Calculations on a free-standing 2D crystal of plumbous chloride (with the lattice vectors of PbBr2) with DFT-PBEsol yield a calculated band gap of 2.8 eV.

Calculations on tetragonal barium metatitanate in No. 99 (under uniaxial strain of -1% in the [001] direction) with DFT-HSE06 yield a calculated band gap of 3.2 eV. When unstrained BaTiO3 (P4mm) is measured, the band gap is 3.1 eV (powder, diffuse reflectance).

Calculations on zinc monoxide in No. 225 (with the lattice vectors of NiO) with DFT-HSE06 yield a calculated band gap of 3.4 eV. Experiment gives unstrained ZnO (P63mc) a band gap of 3.3 eV (298 K).

With DFT-HSE06, we obtain for ordered AlP0.5Sb0.5 in No. 160 (at 4 GPa) a calculated band gap of 1.0 eV.

Calculations on NaHTa2O6 in No. 146 with vdW-DF yield a calculated band gap of 3.7 eV.

With DFT-PBE, we obtain for ScGaAl2O6 in No. 146 a calculated band gap of 4.7 eV.

Calculations on W3MoS8 in P-6m2 (+2.4% biaxial strain in the (0001) plane) with DFT (LDA) yield a calculated band gap of 0.5 eV. When Mo0.25W0.75S2 (alloy, P63/mmc) is measured, the optical gap is 1.9 eV (1 layer, reflectance contrast at room temperature).

Calculations on cubic perovskite lead hafnium oxide with DFT (LDA) yield a calculated band gap of 2.3 eV. In the lab, PbHfO3 (perovskite, Pbam) shows a band gap of 3.4 eV (optical measurement).

With HSEsol, we obtain for a sheet of Hf4TiSnS12 a calculated band gap of 1.3 eV.

With GW (G₀W₀@PBE), we obtain for ordered GeS0.5Se0.5 in No. 31 (under uniaxial strain of -0.5% in the [100] direction) a calculated band gap of 1.1 eV. As measured, unstrained GeS0.5Se0.5 (alloy, Pnma) has a band gap of 1.38 eV (polarised absorption and photoreflectance).

With DFT-r2SCAN, we obtain for β-trisilicon tetranitride in No. 176 (biaxially strained by +1% in the (0001) plane) a calculated band gap of 5.0 eV. Experiment gives unstrained Si3N4 (amorphous) a band gap of 5.0 eV (stoichiometric).

Calculations on ordered In0.5Ga0.5As in No. 156 (biaxially strained by -1% in the (10-10) plane) with DFT-PBE yield a calculated band gap of 0.0 eV. In the lab, unstrained In0.5Ga0.5As (alloy, F-43m) shows a band gap of 0.75 eV.

With HSE06@PBE, we obtain for In2GeSnO7 in No. 8 a calculated band gap of 3.3 eV.

Calculations on strontium acetylide-II (under uniaxial strain of -2% in the [001] direction) with DFT (LDA) yield a calculated band gap of 1.8 eV.

With DFT (LDA), we obtain for TaW2MoSe8 in No. 156 (-3.6% biaxial strain in (0001), no Poisson relaxation) a calculated band gap of 0.0 eV.

Calculations on Bi2AuCuS4 in No. 6 (biaxially strained by -1.5% in the (001) plane) with DFT (LDA) (remark: doubtful: so small a gap may close between the k-points) yield a calculated band gap of 0.1 eV.